The neutral Ba vacancy (18-fold site) in Ba3Ga5 in P6_3/mmc (32-atom cell) was studied in PBEsol, where its electronic DOS in a window of about ±0.4 eV centered on the Fermi energy equals 0.446 states/eV per atom.
Within HSE06, the NaRaIrH6(110) surface in F-43m (5.6 Å film) is found to have a theoretical bandgap of 4.16 eV.
Within r²SCAN, a S substitutional on Te in Cd2HgSe2Te in Imm2 (1 in 5) is found to have a unit-cell edge length a of 4.419 angstrom, a lattice parameter b of 4.420 angstrom, a c of 18.66 angstrom, an average distance from the impurity site to the 4 nearest atoms of 2.577 angstrom and a ΔV/V (per-atom volumes) of -2.162 %.
A neutral Al-on-In antisite defect (site 1 of 3) in In3GaAl2As6 in Cm (36-atom cell, from the pure elements) was studied in SevenNet-0 (machine-learned potential), where its defect formation energy equals -0.61 eV.
Within HSE06, Al substituting for Ge in GeSi11 in R3 (1 in 4) is found to have a theoretical maximum gap around the Fermi energy of 0.829 eV and a theoretical electronic gap between occupied and empty levels of 0.000 eV.
the Ca5Zn4Ge(110) surface in P4/mmm (10.1 Å film) was studied in HSEsol, where its work function φ equals 3.18 eV.
Within HSE06, a two-dimensional (2D) nanosheet of Sb2SeTe2 in C2/m (2 layers) is found to have a theoretical bandgap of 0.49 eV. In the lab, bulk Sb2SeTe2 (R-3m) shows a band gap of 0.34 eV (296 K, optical transmission).
Within r2SCAN+rVV10, the MnP-type NiSi(001) surface in Pnma (13.8 Å film) is found to have an electronic DOS in a window of about ±0.2 eV centered on the Fermi energy of 0.377 states/eV per atom.
A neutral native Hf interstitial in HfTa2Pt2S10 in P-1 (30-atom cell) was studied in vdW-DF2, where its electronic DOS in a window of about ±0.4 eV centered on the Fermi energy equals 0.294 states/eV per atom.
LiAl5S4Se4 in P-42m was studied in PET-OMAD-S (machine-learned potential), where its Voigt–Reuss–Hill shear modulus equals 24.33 GPa, its E_Hill equals 60.05 GPa, its c11 equals 68.55 GPa, its c12 equals 40.45 GPa, its c13 equals 21.76 GPa and its c33 equals 47.44 GPa.
Within PET-OMat-S (machine-learned potential), Zr4PtGa in P4/mcc is found to have a Voigt–Reuss–Hill shear modulus of 36.42 GPa, an E_Hill of 98.50 GPa, a c11 of 161.4 GPa, a c12 of 97.47 GPa, a c13 of 71.95 GPa and a c33 of 194.4 GPa.
Within PBEsol, a Tl substitutional on Sn (site 3 of 3) in Sn3Ge4 in P-1 (1 in 12) is found to have an electronic DOS in a window of about ±0.4 eV centered on the Fermi energy of 0.138 states/eV per atom.
La2Ru3RhGe4 in P-4m2 was studied in PBEsol, where its electronic DOS in a window of about ±0.4 eV centered on the Fermi energy equals 0.479 states/eV per atom.
A B substitutional on C (site 2 of 3) in Zr7C3N4 in Cm (1 in 9) was studied in HISS, where its electronic DOS in a window of about ±0.4 eV centered on the Fermi energy equals 0.179 states/eV per atom.
Within LDA, Te2AsPS in C2/m (remark: doubtful) is found to have a directionally averaged hole effective mass (harmonic mean) of 0.219 mₑ.
Within SCAN0, In5GaAlP7 in R3m is found to have a theoretical maximum gap around the Fermi energy of 2.327 eV and a theoretical electronic gap between occupied and empty levels of 2.327 eV.
A two-dimensional (2D) nanosheet of MoNCl3 in P-1 (2 layers) was studied in HSE06, where its ionization energy equals 8.58 eV.
A two-dimensional (2D) nanosheet of Hf2S3Se in P-3m1 (2 layers) was studied in HSE06+D3, where its electron affinity (EA) equals 5.06 eV.
Within r²SCAN, NdScGe in I4/mmm is found to have a theoretical bandgap of 0.00 eV.
Within r²SCAN, BaLaO2I in I4mm is found to have a c44 of 8.48 GPa, a Voigt-Reuss-Hill Poisson ratio ν_VRH of 0.288, a speed of sound (longitudinal, polycrystalline) of 3.333 km s⁻¹, an isotropic aggregate VS of 1.818 km s⁻¹ and an elastic-constant Debye temperature TD of 203.7 K.
Within MS1, the BaSr2Cu(11-20) surface in R-3m (4.3 Å film) is found to have an electronic DOS in a window of about ±0.2 eV centered on the Fermi energy of 1.476 states/eV per atom.
Within LAK, a neutral Ge-on-Se antisite defect (site 1 of 4) in KLaGeSe4 in P2_1 (28-atom cell, from the pure elements) (remark: doubtful: it includes the strain energy of another functional's geometry) is found to have a defect formation energy of 3.14 eV.
InGa5TeSe3S2 in Cm was studied in r2SCAN+D3(BJ), where its density equals 4.834 g/cc, its avg. NN distance rNN equals 2.424 angstrom, its unit-cell edge length a equals 16.56 angstrom, its lattice parameter b equals 3.798 angstrom, its c equals 12.13 angstrom and its angle between the a and c axes of the conventional cell equals 126.6 deg.
Within PBEsol, ScInSe2 in R-3m is found to have a Voigt–Reuss–Hill shear modulus of 28.60 GPa, an E_Hill of 71.59 GPa, a c11 of 86.03 GPa, a c12 of 23.76 GPa, a c13 of 30.72 GPa and a c33 of 90.63 GPa.
the IrNi4Zn5(110) surface in P4/mmm (8.3 Å film) was studied in LDA, where its theoretical bandgap equals 0.00 eV.
Within HISS, the LiSnBr3(11-20) surface in R3c (14.4 Å film) is found to have a theoretical bandgap of 3.71 eV.
Within r²SCAN, Hf7ZrC2N2 in C2 is found to have a ΔEf of -1.09 eV per atom.
Within TM, a P substitutional on O (6-fold site) in CsNaTiO3 in Cmcm (1 in 18) is found to have a net spin magnetization integrated over the cell of 1 μ_B and a highest spin moment of any atom of 0.343 μ_B.
Within r²SCAN, the Mg2CdZnO4(100) surface in I-42m (7.1 Å film) is found to have a surface energy per unit area of 2.58 J/m^2.
Ca4RhAg3 in R-3m was studied in BEEF-vdW, where its electronic DOS in a window of about ±0.4 eV centered on the Fermi energy equals 0.504 states/eV per atom.
the Rh5Si3(010) surface in Pbam (10.1 Å film) was studied in LDA, where its work function φ equals 4.44 eV.
Within r2SCAN+D3(BJ)-ATM, the neutral Cd vacancy (site 2 of 5) in MgCd5STe5 in P3m1 (36-atom cell, from the pure elements) is found to have a defect formation energy of 2.74 eV.